DFT results

| Crystal | Symmetry | Case | Theory | Result | observed |
|---|---|---|---|---|---|
| nickel arsenide (NiAs) | Cmc2₁ | - | PBE | volume 15 Å³/atom | volume 14.27 Å³/atom (diffraction) |
| ZnCd₂Se₃ | P3m1 | -0.75% biaxial strain in the (11-20) plane | PET-OMAD-S (machine-learned potential) | energy relative to the unstrained cell 0.692 meV/atom; mean in-plane stress, positive in tension -0.572 GPa | - |